crystal & symmetry & system & functional & remark & result & expt. \\
\hline
NiTa & No. 166 & - & PBEsol+DMFT at 600 K with a fixed double counting, paramagnetic & - & DMFT bandgap E$_{g}$ in the PM phase 0.0 eV; correlation-induced mass enhancement calculated with DMFT 1.15; Sommerfeld constant per formula unit calculated within DMFT 6.3 mJ/(mol K²); max. local √⟨m_z²⟩ (DMFT) 1.07 μ_B; largest dynamically screened local magnetic moment along a single axis in the paramagnetic phase (DMFT) 0.10 μ_B & - \\
KH2AsO4 & Fdd2 & - & r2SCAN & - & magnetic moment 0.0 Bohr magnetons per atom & - \\
AlB$_{2}$Co$_{5}$Zr$_{2}$ & No. 127 & - & r2SCAN & - & bulk modulus B$_{0}$ 204 GPa & - \\
AlCo$_{3}$Mn$_{2}$ & No. 65 & - & r2SCAN & - & bulk modulus B$_{0}$ 197 GPa & - \\
Ni7O8 & Fm-3m & - & r²SCAN+U & - & bulk modulus B$_{0}$ 191 GPa & - \\
Heusler Co2FeIn & Fm-3m & - & r²SCAN+DMFT at 600 K with a fixed double counting & - & DMFT magnetic-ion character of the band-edge states (lesser of the two edge values, 0 if there is no gap or a broad band defines it) 0.00 %; site-averaged persistent magnetic moment μ_Fe in DMFT 2.68 μ_B & - \\
Cu$_{2}$MgSe$_{3}$SiTe & No. 8 & - & r2SCAN & - & bulk modulus B$_{0}$ 62 GPa & - \\
delta′-O$_{3}$SiSr & No. 14 & - & r2SCAN & - & elastic shear modulus 45 GPa; Young's modulus (Y) 115 GPa & - \\
(110) AlCa$_{2}$O$_{5}$V surface & No. 46 & - & r2SCAN & - & E$_{surf}$ 1.4 J/m² & - \\
LiNb$_{3}$O$_{10}$Sr$_{2}$ & No. 119 & - & HSE06 & - & formation enthalpy -2.9 eV/atom & - \\
BO$_{3}$Y & No. 63 & - & G0W0 from r²SCAN & - & minimum direct gap from r²SCAN-based G₀W₀ 8.27 eV; offset of the smallest direct gap above the band gap in G0W0 starting from r2SCAN 0.02 eV & - \\
cubic AsB & No. 216 & - & r²SCAN's harmonic phonons & - & band-gap ZPR (fixed lattice, r2SCAN phonons) -98 meV; phonon-induced bandgap shift ΔE$_{g}$ at T = 300 K (r2SCAN phonons, no thermal expansion) -124 meV & - \\
Ag$_{4}$Bi$_{2}$O$_{5}$ & No. 52 & - & HSE06 & - & calculated lowest direct bandgap 2.91 eV & - \\
O$_{9}$Ra$_{3}$Y$_{4}$ & No. 155 & - & r²SCAN+rVV10 & - & magnetic moment 0.0 Bohr magnetons per atom & - \\
Ca$_{2}$Mn$_{2}$Ni$_{15}$ & No. 166 & - & r2SCAN & not an altermagnet & transport spin polarization for the optimal current direction 0.00 %; maximal altermagnetic spin-splitting energy 0.00 eV; mean altermagnetic band splitting 0.000 eV & - \\
H$_{6}$MgNi$_{3}$ & No. 166 & reaction: release_H2 & the RPA on a reaction (on r²SCAN's orbitals) & - & reaction energy for H$_{2}$ release in the random phase approximation -0.84 eV per molecule & - \\
AgRhS2 & R3m & - & HSE06 & - & calculated E$_{g}$ 1.6 eV & - \\
antiperovskite Ca3BiN & Pm-3m & - & r2SCAN & - & ρ$_{calc}$ 4.89 g cm⁻³; ΔE vs. competing phases -124 meV per atom; E$_{coh}$ 3.88 eV/atom & - \\
AsRu & No. 62 & - & r2SCAN & - & magnetic moment 0.0 Bohr magnetons per atom & - \\
La3Mn2S6Cl & P21 & - & HSE06 & - & calculated lowest direct bandgap 2.89 eV & - \\
NaCl-type HNa & - & - & r2SCAN & - & bulk modulus B$_{0}$ 24 GPa & bulk modulus = 19 GPa (NaCl) \\
CuO$_{6}$V$_{2}$ & No. 2 & - & r2SCAN & the magnetic order is undecided & maximum local moment m$_{max}$ 0.65 μ_B; magnetisation μ$_{0M}$ 0.11 T; lowest energy among non-FM spin configurations, referenced to FM 0.0 meV per magnetic atom & ordered moment = 0.72 μB (for Cu, assuming one of two possible magnetic structures, extrapolated to 0 K, by neutron diffraction, on a powder) \\
PdSbTe & No. 198 & - & r2SCAN & - & elastic shear modulus 36 GPa; Young's modulus (Y) 95 GPa & - \\
ZrRuZn4 & F-43m & - & r2SCAN & - & ρ$_{calc}$ 8.71 g cm⁻³; ΔE vs. competing phases -64 meV per atom; E$_{coh}$ 3.36 eV/atom & - \\